Simulation summary

formula	symmetry	system	theory	result	expt.
PbZr₂O₆	P3̄1m	-	DFT (r2SCAN)	volume 13 Å³ per atom	-
Sb₃Te₂S₂	C2/m	-	r²SCAN+rVV10	plasma frequency along a 3.44 eV; plasma frequency along b 5.47 eV; plasma frequency along c 2.00 eV; highest plasma frequency of any direction 5.47 eV	-
SrPd₄As₂	P4₂/mnm	-	DFT (r2SCAN)	logarithmic mean energy of the phonons that couple in r2SCAN 12.3 meV; product of λ and the phonons' mean square energy in r2SCAN 77 meV²	-
BaZn₃Al₂	Cmcm	-	r²SCAN+rVV10	shear modulus 30 GPa; Young's modulus 77 GPa	-
RbSr(CO₃)F	P6̄m2	-	DFT (r2SCAN)	volume 17 Å³ per atom	volume 16.65 Å³/atom (293 K, diffraction)
YSc₂Te(011)	Cmcm	-	r²SCAN+rVV10	work function 3.6 eV	-
Mg₂Al₂Se₅	P3̄m1	-	rev-vdW-DF2	formation energy -1.1 eV per atom	-
La₂Rh₄Zn₃	Cmce	-	DFT (r2SCAN)	London penetration depth without defects in r2SCAN, with any correction for spin-orbit coupling 99 nm; coherence length without defects in r2SCAN, with any correction for spin-orbit coupling 1291 nm; product of λ and the phonons' mean square energy in r2SCAN, with any correction for spin-orbit coupling 64 meV²; logarithmic mean energy of the phonons that couple 10.5 meV	-
LaBiO₃	R3c	-	r²SCAN+rVV10	bulk modulus 63 GPa	-
Ag₂SnCl₆	R3̄	-	AMSET without the carriers' screening of phonons (r²SCAN's bands fitted to HSE06's, with spin-orbit coupling)	Seebeck coefficient with 10¹⁹ holes per cm³ at 900 K by AMSET 664 μV/K; rate at which polar phonons scatter holes in the pure crystal at 900 K 1699.0 per ps; share of polar phonons in the pure crystal's scattering of holes at 900 K 72 %	-
LuTa₃O₉	P2₁/m	-	MPB, on r²SCAN with the gap of HSE06	shortest wavelength at which a waveguide's dispersion is anomalous 613 nm	-
Sc₂Zr₃N₄	C2/m	-	DFT (r2SCAN)	shear modulus 127 GPa; Young's modulus 312 GPa	-
Ta₂W	I4/mmm	no spin	DFT (r2SCAN)	formation energy -0.1 eV per atom	-
CuC2N3	Cmcm	-	r²SCAN with independent particles and HSE06's gap	Abbe number 15.5; spread of the onset of absorption between polarisations 0.04 eV; electronic permittivity by independent particles 4.07; limiting solar efficiency of a film 500 nm thick 0.2 %; absorption coefficient at 589 nm 0.00 per μm	-
Zn₂PI	I4̄2d	-	Boltzmann equation in r²SCAN	share of the lattice thermal conductivity that is tunnelling between modes at 300 K by the Boltzmann equation in r2SCAN 17.54 %; ratio of the best direction's lattice thermal conductivity to the worst's at 300 K by the Boltzmann equation in r2SCAN 1.08; lattice thermal conductivity in its worst direction at 300 K by the Boltzmann equation in r2SCAN 1.05 W/(m K); mean width of the phonons, as a share of their frequency, at 300 K by the Boltzmann equation in r2SCAN 4.28 %; mean lattice thermal conductivity at 300 K by the Boltzmann equation in r2SCAN 1.07 W/(m K)	-
Gd3Y13O24	P1	-	DFT (r2SCAN)	lowest optical vibration at Γ 104 cm⁻¹	-
KSi₃As₃	Pbam	temperature: 300, grain: 50, mass of: K, mass: 4.0	Boltzmann equation in r²SCAN, with K's mass set to 4	mean lattice thermal conductivity in grains of 50 nm at 300 K by the Boltzmann equation in r2SCAN, with one element's mass changed 3.44 W/(m K)	-
Na₂Mg₂(SO₄)₃	C2/c	-	DFT (r2SCAN)	volume 12 Å³ per atom	-
MgGe2O5	Pbam	(100) surface	DFT (r2SCAN)	ionization potential 7.7 eV	-
kusachiite (Bi₂CuO₄)	-	-	r²SCAN+rVV10	bulk modulus 67 GPa	-
Zn₄OS₃	P4̄3m	temperature: 300, carriers: holes, doping: 19	AMSET in r²SCAN	mobility of holes at 300 K by AMSET 25 cm²/(V s); Seebeck coefficient with 10¹⁹ holes per cm³ at 300 K by AMSET 402 μV/K; peak power factor with holes at 300 K by AMSET 29.3 μW/(cm K²)	-
Ni2Mn3O8	Pmn21	-	r²SCAN+U	volume 10 Å³ per atom	-
ScSnO₂(0001)	R3̄m	-	DFT (r2SCAN)	surface energy 0.4 J/m²	-
Ga₂Mo₃O₁₂	Pbcn	-	r²SCAN+U+rVV10	formation energy -1.9 eV per atom	-
MgHg₂Se₃	Imm2	temperature: 900, bands: hse06, carriers: electrons, doping: 19	perturbation theory (r²SCAN)	electronic permittivity, as AMSET was given it 8.3	-
MnRu	Pm3̄m	-	DFT (r2SCAN)	net magnetic moment 1.6 μB per atom	-
Sr₂PtCu	P2₁/m	-	DFT (r2SCAN)	shear modulus 22 GPa; Young's modulus 57 GPa	-
Co₂Sn₃Te₃	R3̄	-	DFT (r2SCAN)	formation energy -0.2 eV per atom	-
Fe₄Ni	Fmmm	-	DFT (r2SCAN)	largest atomic moment 2.84 μB; magnetisation 2.31 T; size of the spin polarisation at Fermi level 66 %; lead of parallel spins over the best other order 36 meV per magnetic atom	Fe0.8Ni0.2 (alloy): saturation moment per atom 2.22 μB
Sc₂In₂S	R3̄m	-	DFT (r2SCAN)	net magnetic moment 0.0 μB per atom	-
galaxite (MnAl₂O₄)	-	-	Boltzmann equation in r²SCAN+U	mean width of the phonons, as a share of their frequency, in r2SCAN+U at 300 K 1.1 %	-
CaAu₆Bi₂(101̄0)	P3m1	-	r²SCAN+rVV10	surface energy 1.0 J/m²	-